Calculated properties

orthorhombic Ti2W10AlCu3 in Fmm2, #42 by GGA-PBEsol => incompressibility 249 GPa
orthorhombic ScFe2GeC in Cmcm, #63 by r²SCAN => incompressibility 166 GPa
monoclinic WSnF5 in C2/c, #15 by GGA-PBEsol => incompressibility 31 GPa
orthorhombic VZn5Pt3 in Imm2, #44 by MACE-MPA-0 (machine-learned potential) => incompressibility 146 GPa
NaBGeO4 in I-4 by SevenNet-0 (machine-learned potential) => incompressibility 82 GPa
tetragonal Mg4GaPb in P4/mmm, #123 by r²SCAN => incompressibility 44 GPa
bcc V by PET-OMat-S (machine-learned potential) => incompressibility 166 GPa; vs experimental value: bulk modulus = 157 GPa (298 K, ultrasonic pulse superposition)
Fr4K2I5Cl in P-3m1 by GGA-PBEsol => incompressibility 11 GPa
triclinic Cs3RbHg4 in P1, #1 by PET-MAD-S 1.6 (machine-learned potential) => incompressibility 8 GPa
tetragonal CdHg3Te4 in I-42m, #121 by GGA-PBEsol => incompressibility 42 GPa
tetragonal La2VAsO8 in I-4m2, #119 by PET-MAD-S 1.6 (machine-learned potential) => incompressibility 109 GPa
AuCu2Ag4In2 in Cm by r²SCAN => incompressibility 106 GPa
WC-type NbN in P-6m2 by r²SCAN => incompressibility 332 GPa; vs experimental value: NbN (hexagonal epsilon-NbN, P63/mmc): bulk modulus = 373.3 GPa (ceramic, 300 K, ultrasonic interferometry)
tetragonal NiCu8 in I4/mmm, #139 by PET-OMat-S (machine-learned potential) => incompressibility 151 GPa
SrAu4In in F-43m by PET-OMat-S (machine-learned potential) => incompressibility 79 GPa
orthorhombic RbLi2F3 in Immm, #71 by GGA-PBEsol => incompressibility 49 GPa